Simulation summary

formula & symmetry & system & functional & volume [Å³/atom] & experimental value \\
\hline
tetragonal Mn$_{2}$NbV$_{3}$ & P4/mmm & - & PBEsol & 12.8 & - \\
rhombohedral Tc$_{2}$Ba$_{6}$N$_{6}$O & R$\bar{3}$ & - & HSE06 & 22.3 & - \\
tetragonal Bi$_{2}$AsSeCl & I$\bar{4}$m2 & at a pressure of 0.5 GPa & PET-OMat-S (machine-learned potential) & 28.1 & - \\
SrZn5 & F-43m & - & HISS & 19.4 & SrZn5 (Pnma): volume = 19.59 Å³/atom (diffraction) \\
Sc3CoIn & P63/mmc & -1.6% uniaxial strain along [1-100] & PBEsol & 20.1 & - \\
tetragonal Pd$_{12}$WMg$_{3}$ & P4/mmm & - & r²SCAN & 15.1 & - \\
wurtz-stannite Cu$_{2}$MgSiSe$_{4}$ & - & - & CHGNet 0.3.0 (machine-learned potential) & 22.5 & volume = 21.98 Å³/atom (293 K, diffraction) \\
Zn7CuO8 & P4/mmm & +1% biaxial strain in the (110) plane & PBEsol & 9.7 & - \\
monoclinic SnGeSi$_{6}$ & C2 & ordered variant in I$\bar{4}$ & r²SCAN & 22.0 & - \\
tetragonal SnIn$_{7}$Ba$_{2}$ & P$\bar{4}$m2 & - & PET-OMat-S (machine-learned potential) & 31.7 & - \\
tetragonal RhMo$_{3}$V$_{4}$ & P4/mmm & - & LDA & 13.6 & - \\
hexagonal GaCoY$_{3}$S$_{7}$ & P6$_{3}$ & - & PBEsol & 19.3 & - \\
stannite HgCu$_{2}$GeS$_{4}$ & - & - & PBEsol & 19.6 & volume = 19.84 Å³/atom (diffraction) \\
rhombohedral Cd$_{3}$In$_{4}$ & R$\bar{3}$m & at a pressure of 1.5 GPa & PET-OMAD-S (machine-learned potential) & 23.3 & - \\
AlB2-type VB2 & P6/mmm & - & r²SCAN & 7.8 & volume = 7.82 Å³/atom (diffraction) \\
cubic Pt$_{7}$Co & Fm$\bar{3}$m & ε$_{biax}$ = +2% in the (001) plane & MEAM (force field) & 14.9 & - \\
tetragonal Al$_{6}$Sn$_{4}$TiHf & I$\bar{4}$2m & - & PBEsol & 19.5 & - \\
cubic Ba$_{4}$As$_{2}$S & Fd$\bar{3}$m & - & PBEsol & 42.4 & - \\
monoclinic C$_{4}$H$_{7}$BrINTe$_{2}$ & Cc & at a pressure of 9 GPa & PET-OMat-S (machine-learned potential) & 12.1 & - \\
tetragonal Cr$_{2}$YSi$_{2}$ & I4/mmm & ε$_{biax}$ = +2% in the (001) plane & AM05 & 16.1 & - \\
monoclinic Bi$_{4}$InAlSe$_{8}$ & P2/m & - & r²SCAN & 27.6 & - \\
monoclinic MoSr$_{3}$O$_{6}$ & C2/m & at a pressure of 10 GPa & PBEsol & 13.5 & - \\
rhombohedral hexabromodisilane & R$\bar{3}$ & - & PET-OMat-S+D3(BJ) (machine-learned potential) & 34.1 & SiBr3 (C2/m): volume = 33.76 Å³/atom (173 K, diffraction) \\
monoclinic Sn$_{4}$CuAu$_{2}$ & C2/m & at a pressure of 1 GPa & PBEsol & 21.3 & - \\
Zr3W2 & I4/mmm & +0.8% uniaxial strain along [001] & HSE06 & 20.1 & - \\
trigonal Hg$_{2}$Cd$_{2}$STe$_{3}$ & P3m1 & ε$_{biax}$ = +0.5% in the (0001) plane & r2SCAN+D4+SOC & 32.5 & - \\
tetragonal AlV$_{3}$ & P4/mmm & - & optB88-vdW & 14.1 & - \\
trigonal RhMgF$_{6}$ & P$\bar{3}$ & - & r²SCAN & 12.0 & - \\
In5AsSb4 & R3m & +3% biaxial strain in the (0001) plane & optB88-vdW & 36.7 & - \\
orthorhombic Mo$_{7}$Ti & Cmmm & ε$_{biax}$ = -3% in the (100) plane & SevenNet-l3i5 (machine-learned potential) & 15.6 & - \\
CoAuInSb & P2/m & - & r²SCAN & 19.7 & - \\
monoclinic ZnHgCd$_{2}$Se$_{4}$ & Pm & - & MACE-MPA-0 (machine-learned potential) & 28.7 & - \\